{"formula": "YAgGa", "sg": "C2/m", "xc": "HSE06", "density of electronic states g(E) within roughly 0.2 eV on either side of the Fermi level [states/eV per atom]": 0.392}
{"formula": "Fe3Si", "sg": "Fm-3m", "case": "-4.5% uniaxial strain along [111]", "xc": "SevenNet-0 (machine-learned potential)", "cell volume per atom [Å³ per atom]": 11, "lab value": "unstrained Fe3Si (Fm-3m): volume = 11.24 Å³/atom (diffraction)"}
{"formula": "YbPt", "sg": "Pm-3m", "case": "+2.4% biaxial strain in the (111) plane", "xc": "WC", "remark": "doubtful: the average over energy may be far from the value at the Fermi level itself, and can even change the other way", "density of electronic states g(E) within roughly 0.2 eV on either side of the Fermi level [states/eV per atom]": 10.41}
{"formula": "W2IrRh3Al2", "sg": "Cmcm", "xc": "PBEsol", "heat of formation [eV atom⁻¹]": -0.6}
{"formula": "C5Cl3MnO5Sn", "sg": "P21/c", "case": "+2% biaxial strain in the (001) plane, other dimensions held", "xc": "r2SCAN", "electron effective mass m* [mₑ]": 2.01}
{"formula": "Ga3AlN2As2", "sg": "Pm", "xc": "PBEsol", "density of electronic states g(E) within roughly 0.2 eV on either side of the Fermi level [states/eV per atom]": 0.050}
{"formula": "TlTaF6", "sg": "R-3m", "xc": "PBEsol", "hole effective mass m_h* harmonically averaged over directions [mₑ]": 1.394, "median optical transition energy [eV]": 8.061}
{"formula": "ScTi2NbO7", "sg": "Cmcm", "case": "on the lattice of Lu2ScNbO7", "xc": "PBEsol", "calculated band-gap energy [eV]": 0.0}
{"formula": "HfTa2Ge2", "sg": "P4/mbm", "xc": "r2SCAN+SOC", "calculated band-gap energy [eV]": 0.0}
{"formula": "CrIrCoSn", "sg": "F-43m", "xc": "SOGGA", "heat of formation [eV atom⁻¹]": 0.0}
{"formula": "Ni3Sb", "sg": "I4/mmm", "xc": "rVV10", "remark": "doubtful: it includes the strain energy of another functional's geometry", "heat of formation [eV atom⁻¹]": 0.0, "lab value": "Ni3Sb (δ, Pmmn): formation enthalpy = -75.3 kJ/mol"}
{"formula": "Be3ZnTe3S", "sg": "Ima2", "xc": "PBEsol", "cell volume per atom [Å³ per atom]": 21}
{"formula": "β-InSe", "sg": "P63/mmc", "xc": "rVV10", "lowest zone-center optical phonon frequency (negative if imaginary) [1/cm]": 16.49}
{"formula": "karelianite (V2O3)", "case": "+1% biaxial strain in the (11-20) plane, other dimensions held", "xc": "HSE06", "maximum spin magnetic moment on a single atom [Bohr magnetons]": 1.899, "lab value": "unstrained V2O3 (R-3c): ordered moment = 1.2 μB (for V)"}
{"formula": "Y2Mn3OsSi4", "sg": "P-4m2", "xc": "HSE06", "remark": "doubtful", "cell volume per atom [Å³ per atom]": 17}
{"formula": "InGa5Al2As8", "sg": "C2", "case": "at 3 GPa", "xc": "HSE06", "calculated band-gap energy [eV]": 1.7}